{"formula": "Ag2CdZrS4", "sg": "I-42m", "case": "-1.5% biaxial strain in the (100) plane", "xc": "DFT (PBEsol)", "volume [Å³/atom]": 23}
{"formula": "VCr", "sg": "Pm-3m", "xc": "vdW-DF3-opt2", "volume [Å³/atom]": 12}
{"formula": "Al2SeS", "sg": "P2/m", "xc": "r²SCAN+D3(BJ)", "volume [Å³/atom]": 23}
{"formula": "Mn3Ge", "sg": "P63/mmc", "xc": "r2SCAN meta-GGA", "remark": "doubtful", "volume [Å³/atom]": 14}
{"formula": "MgZr3Ir2NiAl2", "sg": "Amm2", "xc": "DFT (PBEsol)", "volume [Å³/atom]": 17}
{"formula": "BCl3 (trichloroborane)", "sg": "P63/m", "case": "under 1 GPa pressure", "xc": "r²SCAN+D3(BJ)-ATM", "volume [Å³/atom]": 23, "experimental value": "BCl3 (P63/m) at ambient pressure: volume = 26.21 Å³/atom (diffraction)"}
{"formula": "HgCs2S2", "sg": "I4/mmm", "xc": "PET-OMat-S (machine-learned potential)", "volume [Å³/atom]": 45}
{"formula": "ZnTi6Si", "sg": "Pm-3", "xc": "BEEF-vdW", "volume [Å³/atom]": 16}
{"formula": "SnHgSe", "sg": "Cmme", "case": "(001) plane strained biaxially by +2%", "xc": "r²SCAN+rVV10", "volume [Å³/atom]": 27}
{"formula": "Ga3Ti2Hf", "sg": "P-3m1", "xc": "r²SCAN+D3(BJ)", "volume [Å³/atom]": 16}
{"formula": "A15 Mo3Sn", "sg": "Pm-3n", "case": "-2% biaxial strain in the (001) plane", "xc": "TM", "volume [Å³/atom]": 16}
{"formula": "NbSi4C5", "sg": "Imm2", "xc": "DFT-LDA", "volume [Å³/atom]": 11}